First-principles data

Crystal & Symmetry & System & Method & Remark & Result & experiment \\
\hline
AgNbO$_3$ & #12 & - & TM & - & median energy of optical transitions 6.113 eV & - \\
ordered Hf$_{0.8}$Zr$_{0.2}$Fe & #123 & - & MACE-MPA-0 (machine-learned potential) & without LO-TO splitting & highest Γ-point phonon frequency 244 cm^-1 & - \\
MgPt$_2$Ga & #225 & - & HSE06 hybrid DFT & - & enthalpy of formation -0.85 eV atom⁻¹ & - \\
ilmenite-type ZnGeO$_3$ & - & ε$_{biax}$ = -1.5% in the (11-20) plane & PET-MAD-S 1.6 (machine-learned potential) & - & strain energy 4.873 meV per atom; half-trace of the in-plane stress tensor (compression negative) -5.398 GPa & - \\
Nd$_2$Cu$_2$Cd & #71 & - & PET-OMat-S (machine-learned potential) & - & enthalpy of formation -0.25 eV atom⁻¹ & - \\
SrLa$_2$NbO$_6$ & #148 & - & DFT (PBEsol) & - & average DOS within approximately ±0.2 eV of the Fermi level 0.484 states/eV per atom & - \\
C$_4$H$_6$S$_2$ & #43 & - & r2SCAN+D3(BJ) & - & V/N 12.4 A^3/atom & - \\
LiS & #139 & - & DFT (PBEsol) & - & V/N 20.4 A^3/atom & - \\
CaLaPt$_2$Si$_4$ & #38 & - & DFT (PBEsol) & - & enthalpy of formation -0.96 eV atom⁻¹ & - \\
MgCd$_4$Zn$_3$Se$_8$ & #156 & keeping the MgCd$_4$Zn$_3$S$_8$ lattice & HSE06 hybrid DFT & - & mean nearest-neighbour (NN) spacing 2.439 Å; average Se-site bond length (4 nearest neighbors) 2.468 Å & - \\
V$_2$AlN & #194 & - & r2SCAN+rVV10 & - & enthalpy of formation -0.92 eV atom⁻¹ & - \\
Hf$_2$GaN & #194 & - & LDA (VWN) & - & average DOS within approximately ±0.2 eV of the Fermi level 0.296 states/eV per atom & - \\
LuCr$_2$AlO$_6$ & #146 & keeping the ScCr$_2$AlO$_6$ lattice & WC & - & maximum local spin moment 2.700 μ_B & - \\
ZrTe & #187 & +1.5% [1-100] uniaxial strain & r2SCAN meta-GGA & - & lattice parameter along the a axis 3.847 Å; unit cell dimension c 3.850 Å; ρ$_{calc}$ 7.436 g/cm^3; mean nearest-neighbour (NN) spacing 2.928 Å; smallest first-neighbour distance of tellurium 2.928 Å; largest Te–ligand distance in the first coordination shell 2.937 Å & unstrained ZrTe (P-6m2): a = 3.76, c = 3.86 Å (powder) \\
Ga$_5$Al$_2$As$_5$Sb$_2$ & #160 & +3% [0001] uniaxial strain & PET-OMAD-S+D3(BJ) (machine-learned potential) & - & strain energy 7.306 meV per atom; uniaxial stress (tension positive) 3.271 GPa & - \\
face-centered cubic Ar & - & at 4 GPa & HSE06+D3 & - & calculated E$_g$ (direct) 10.87 eV & Ar (Fm-3m) at ambient pressure: band gap 14.15 eV \\
ordered Hg$_{0.4}$Cd$_{0.6}$Se & #160 & keeping the Hg$_2$Zn$_3$Se$_5$ lattice & r2SCAN meta-GGA & - & mean nearest-neighbour (NN) spacing 2.539 Å; average Cd-site bond length (4 nearest neighbors) 2.538 Å & - \\
Mg4AlGaO7 & P63/mmc & - & SevenNet-0 (machine-learned potential) & - & second-order elastic constant C$_{44}$ 50.82 GPa; Poisson's ratio ν$_H$ in the Hill approximation 0.349; aggregate compressional wave velocity V$_P$ 7.701 km/s; transverse acoustic velocity v$_T$ in polycrystalline form 3.712 km/s; Debye temperature from elastic wave velocities 553.6 K & - \\
Zr$_8$Fe$_3$Pt & #21 & - & DFT-LDA & doubtful: it includes the strain energy of another functional's geometry & enthalpy of formation -0.31 eV atom⁻¹ & - \\
Zr$_2$TaC$_2$ & #15 & - & HSE06 hybrid DFT & - & calculated VBM–CBM gap 0.00 eV & - \\
Ga$_3$Sc$_5$N$_7$P & #156 & - & SevenNet-0 (machine-learned potential) & - & second-order elastic constant C$_{44}$ 34.68 GPa; Poisson's ratio ν$_H$ in the Hill approximation 0.364; aggregate compressional wave velocity V$_P$ 6.756 km/s; transverse acoustic velocity v$_T$ in polycrystalline form 3.122 km/s; Debye temperature from elastic wave velocities 430.3 K & - \\
CF$_4$ & #36 & at 3 GPa & rev-vdW-DF2 & - & calculated VBM–CBM gap 9.57 eV & - \\
SnS$_2$ & - & isolated sheet & r2SCAN meta-GGA & without LO-TO splitting & highest Γ-point phonon frequency 362 cm^-1 & - \\
Pt$_3$Al & #221 & ε$_{biax}$ = +0.8% in the (110) plane & SevenNet-0 (machine-learned potential) & - & V/N 15.2 A^3/atom & - \\